DFT results

Compound  Symmetry  System  Method  Remark  Result  measured
wurtzite MnO  -  -  HSE06  not the ground state  lowest q = 0 optical phonon frequency ν_opt (minus sign if imaginary) 104.4 cm^-1  -
AuAlSe₂  I4̄2d  on the lattice of AgAlSe2  r2SCAN  doubtful  mean clamped-ion dielectric constant 8.467; static refractive index n(0) averaged over directions 2.910  -
V4Ge3Sn  R3m  -  r2SCAN  -  lowest q = 0 optical phonon frequency ν_opt (minus sign if imaginary) -28.10 cm^-1  -
orthorhombic CuGeO₃  -  -1.5% uniaxial strain along [010], other dimensions held  r²SCAN+D3(BJ)  not the ground state  calculated band gap 1.0 eV  unstrained CuGeO3 (orthorhombic chain germanate, Pmma): band gap = 3.5 eV (optical absorption)
ordered Cd₀.₄Zn₀.₆Te  I4̄m2  -  HSE06  -  calculated smallest valence-to-conduction band gap at the same k-point 1.853 eV  Cd0.4Zn0.6Te (alloy, zincblende, F-43m): optical gap = 1.7 eV (film, direct, thermally evaporated, annealed at 400 C in Ar, UV-VIS-NIR spectroscopy)
Co3Al2  R-3m  -  r2SCAN  -  mean atomic volume 13 A^3/atom  -
ScPd₂Cu  I4/mmm  -  r2SCAN  -  ΔEf -0.7 eV atom⁻¹  -
YScAg₄  C2/m  -  HSE06  -  average DOS within approximately ±0.2 eV of the Fermi level 0.331 states/eV per atom  -
chalcopyrite ZnSiN₂  -  +2.4% biaxial strain in the (001) plane  PBEsol  -  lowest q = 0 optical phonon frequency ν_opt (minus sign if imaginary) 176.2 cm^-1; mean clamped-ion dielectric constant 5.288; isotropic average of the lattice thermal conductivity tensor at 300 K 40.50 W/(m·K); κph(300 K) perpendicular to the c axis 39.44 W/(m·K); lattice thermal conductivity κL along c at 300 K 42.64 W/(m·K); isotopically pure lattice thermal conductivity κ_pure at 300 K, averaged over x, y and z 42.11 W/(m·K)  -
NaLi₂O₉  Imm2  -  PBEsol  -  average DOS within approximately ±0.4 eV of the Fermi level 0.252 states/eV per atom; isotropic shear modulus μ (Hill approximation) 18.37 GPa; Young's modulus E in the Hill approximation 47.42 GPa; highest Γ-point phonon frequency of the simulation cell 1085 cm^-1; ΔE_mix vs. Imm2 LiO₃ and Imm2 NaO₃ 1.413 meV/atom; Poisson's ratio from the Hill-averaged bulk and shear moduli 0.291  -
VAu₄  I4/mmm  -3% biaxial strain in the (001) plane  PBEsol  without LO-TO splitting  highest Γ-point phonon frequency 250 cm^-1  -
Sb₃GaN₂As₂  Amm2  -  PBEsol  -  average DOS within approximately ±0.2 eV of the Fermi level 0.230 states/eV per atom  -
Cu2ZnSnS4  P-42c  -  r2SCAN  -  density ρ 4.601 g/cm^3; average nearest-neighbor distance 2.320 angstrom; lattice parameter along the a axis 5.414 angstrom; c-axis length 10.82 angstrom; shortest distance between tin and a neighbouring atom 2.439 angstrom  Cu2ZnSnS4 (kesterite, I-4): density = 4.56 g/cm³
K₂CdSiTe₄  I4̄2m  +3.6% shear strain between [110] and [001]  PBEsol  -  calculated band gap 0.9 eV  -
Ge₃PbC₄  Pm  -  LDA  -  calculated band gap 0.0 eV  -
Fe₃GaN  Pm3̄m  -  HSEsol  doubtful  calculated band gap 0.2 eV  -
Ru₃AuAl₄  Pmmm  -  r2SCAN  -  mean atomic volume 14 A^3/atom  -
Mg₄S₂SeTe  Amm2  -  PET-OMat-S+D3(BJ) (machine-learned potential)  -  lowest q = 0 optical phonon frequency ν_opt (minus sign if imaginary) 34.96 cm^-1  -
NaSe  Cmce  -  WC  -  calculated band gap 0.9 eV  -
Ir₂CuAl₆  P3̄m1  -  PET-OMAD-S (machine-learned potential)  -  isotropic shear modulus μ (Hill approximation) 39.19 GPa; Young's modulus E in the Hill approximation 105.2 GPa; second-order elastic constant C11 161.2 GPa; second-order elastic constant C12 83.29 GPa; second-order elastic constant C13 84.28 GPa; second-order elastic constant C33 180.0 GPa  -
Ca₃TaN₃  Cmcm  -  MACE-MPA-0 (machine-learned potential)  -  isotropic shear modulus μ (Hill approximation) 42.88 GPa; Young's modulus E in the Hill approximation 109.2 GPa; Poisson's ratio from the Hill-averaged bulk and shear moduli 0.274; polycrystalline longitudinal sound velocity 5.366 km/s; shear sound speed (polycrystalline) 2.996 km/s; Debye temperature derived from elastic moduli 385.9 K  -
CaCu5  F-43m  on the lattice of LaCu5  PBEsol  -  dimensionless electron–phonon coupling λel-ph 0.479; electronic mean free path at T = 300 K 6.302 nm  -
In₇PAs₅Sb  R3m  -  PBEsol  -  mean atomic volume 29 A^3/atom  -
Mg₂ZrO₄  C2/m  -  PET-OMAD-S (machine-learned potential)  -  mean atomic volume 13 A^3/atom  -
CaHf₂Pt₃  P4/mmm  -  HSE06  doubtful: it includes the strain energy of another functional's geometry  ΔEf -1.1 eV atom⁻¹  -
TiO₂(B)  C2/m  -0.5% uniaxial strain along [010]  PBEsol  -  static relative permittivity 31  unstrained TiO2 (phase not stated): static permittivity = 85 (at 10 GHz)
Ga₂AlPAs₂  I4̄m2  -  PBEsol  without LO-TO splitting  highest Γ-point phonon frequency 387 cm^-1  -
In3Bi2  C2/m  -  r2SCAN  -  average DOS within approximately ±0.4 eV of the Fermi level 0.383 states/eV per atom  -
CsRbPdH4  Pmmm  -  r²SCAN+SOC  -  ΔEf -0.3 eV atom⁻¹  -
Zr3CN2  Cm  -  PBEsol  -  calculated band gap 0.0 eV  -
KCdSbBr₆  P312  -  r2SCAN  doubtful  hole conductivity effective mass (directional harmonic mean) 4.598 m_e  -
LaY₂LuO₆  P3m1  -  vdW-DF2  -  hole conductivity effective mass (directional harmonic mean) 1.408 m_e  -